Simulation summary

RuCoAl2 (space group P4/mmm), -1.6% biaxial strain in the (001) plane by SevenNet-l3i5 (machine-learned potential) -> volume 12.5 Å3/atom
TaGa3 (space group I4/mmm), +2% biaxial strain in the (001) plane by PET-OMAD-S (machine-learned potential) -> volume 15.9 Å3/atom [experiment: unstrained TaGa3 (I4/mmm): volume 16.05 Å³/atom (diffraction)]
RuCoNiSi6 (space group P3m1) by PBEsol -> near-Fermi-level density of states (DOS, window half-width ≈ 0.2 eV) 0.345 states/eV per atom
ScLuF6 (space group P2/m) by LAK -> hole conductivity effective mass (directional harmonic mean) 2.422 mₑ
rhombohedral Sb by PET-OMAD-S (machine-learned potential) -> volume 29.8 Å3/atom [experiment: volume 29.96 Å³/atom (4 K, diffraction)]
MnZn (space group Pm-3m) by PBEsol -> near-Fermi-level density of states (DOS, window half-width ≈ 0.2 eV) 0.514 states/eV per atom, Fermi-surface average of vF 2.812 10⁵ m/s, largest local magnetic moment (spin contribution) 2.787 μ_B [experiment: Mn0.50Zn0.50 (alloy, β1, CsCl type, Pm-3m): ordered moment 3.4 μB (for Mn, canted, total Mn moment, neutron diffraction)]
Ta3Al5 (space group Pmmm), +2.4% biaxial strain in the (010) plane, other dimensions held by MACE-MPA-0 (machine-learned potential) -> total energy per atom referenced to zero strain 20.36 meV/atom, half-trace of the in-plane stress tensor (compression negative) 7.856 GPa
SiO2 (space group P6222), +2.4% biaxial strain in the (0001) plane by PBE -> theoretical energy band gap 5.53 eV [experiment: unstrained SiO2 (phase not stated): band gap 8.6 eV (bulk)]
Co2CuAl3 (space group C2/m), -3.6% biaxial strain in the (001) plane by PBEsol -> net magnetic moment μ 0.15 μB/atom
B1 YN, -0.8% uniaxial strain along [110] by PBE -> lowest zone-center optical phonon frequency (negative if imaginary) 157.4 cm^-1
BaCaF2Cl2 (space group P4mm), +1.6% uniaxial strain along [001] by LDA -> low-frequency dielectric constant 10.7
MgIr2Ge (space group Fm-3m) by PBEsol -> near-Fermi-level density of states (DOS, window half-width ≈ 0.2 eV) 0.339 states/eV per atom, Fermi-surface average of vF 3.136 10⁵ m/s
periclase (MgO) by PBEsol -> Poisson's ratio (Voigt–Reuss–Hill average) 0.187, polycrystalline longitudinal sound velocity 9.608 km/s, vt (polycrystal) 5.963 km/s, θD from the mean sound velocity 929.8 K [experiment: Poisson's ratio 0.175, longitudinal speed of sound 9.71 km/s (298 K), transverse speed of sound 6.05 km/s (periclase, 298 K, isotropic aggregate (VRH)), Debye temperature 936 K (periclase, from elastic constants, from room-temperature mean sound velocity)]
WSTe (space group Pm) by r2SCAN+D3(BJ) -> near-Fermi-level density of states (DOS, window half-width ≈ 0.4 eV) 0.241 states/eV per atom
GaInNSb (space group R3m) by r2SCAN -> theoretical energy band gap 0.00 eV
In2TeS (space group Ima2), at 1 GPa by PBEsol -> a 6.702 Å, lattice parameter b 7.993 Å, c lattice constant 7.993 Å, crystal density 6.040 g/cm3, nearest-neighbor distance averaged over all atoms 2.785 Å
Mn6InZnN2 (space group P4/mmm) by SevenNet-0 (machine-learned potential) -> ΔHf -0.21 eV per atom
Y4As2Se3 (space group P-6m2) by r2SCAN -> crystal density 4.925 g/cm3, nearest-neighbor distance averaged over all atoms 2.834 Å, a 8.555 Å, c lattice constant 3.949 Å, average distance from the Se site to its 4 nearest neighbors 2.760 Å
ordered W0.5Mo0.5Si2 (space group Cmme) by optB88-vdW -> volume 13.8 Å3/atom
BaCaCr2O6 (space group P4/mmm), -1% biaxial strain in the (001) plane by PBEsol (remark: not the ground state) -> theoretical energy band gap 0.00 eV
MnGeN2 (space group P3m1), +2% biaxial strain in the (0001) plane, other dimensions held by SevenNet-0 (machine-learned potential) (remark: not the ground state) -> total energy per atom referenced to zero strain 5.219 meV/atom, half-trace of the in-plane stress tensor (compression negative) 3.423 GPa
Hg2Cd3S2Se3 (space group Cm), on the lattice of Hg2Zn3S2Se3 by PBEsol -> nearest-neighbor distance averaged over all atoms 2.458 Å, average distance from the Cd site to its 4 nearest neighbors 2.483 Å
CaZnCl4, freestanding sheet, +3% biaxial strain in its plane by PBE+D4 -> valence band maximum below the vacuum level 7.98 eV
V2RuFe (space group P4/mmm), -0.8% biaxial strain in the (100) plane by RPBE -> volume 13.2 Å3/atom
Co4B3 (space group C2/c) by PBEsol -> near-Fermi-level density of states (DOS, window half-width ≈ 0.4 eV) 0.919 states/eV per atom, near-EF spin polarization -19.42 %, largest local magnetic moment (spin contribution) 0.249 μ_B
InAs2AlN4 (space group P-4m2) by PBE -> volume 14.0 Å3/atom
MnNiP (space group P-62m) by PBE -> net magnetic moment μ 0.73 μB/atom
SiS2-type BeI2 by r2SCAN+D3(BJ) (remark: without LO-TO splitting) -> highest optical phonon frequency at Γ 500 cm^-1
Co2Ni2GeSi3 (space group Pm), -1.5% biaxial strain in the (001) plane by PBE -> a 5.182 Å, lattice parameter b 3.162 Å, c lattice constant 5.968 Å, crystal density 6.660 g/cm3, nearest-neighbor distance averaged over all atoms 2.287 Å, d_min(Ge–first shell) 2.344 Å
RuFe4 (space group Fmmm) by MACE-MPA-0 (machine-learned potential) (remark: without LO-TO splitting) -> highest optical phonon frequency at Γ 267 cm^-1
TiNbCN (space group P4/mmm) by PET-OMat-S (machine-learned potential) -> volume 10.6 Å3/atom
W4BO (space group I-4m2) by PBEsol -> near-Fermi-level density of states (DOS, window half-width ≈ 0.2 eV) 0.435 states/eV per atom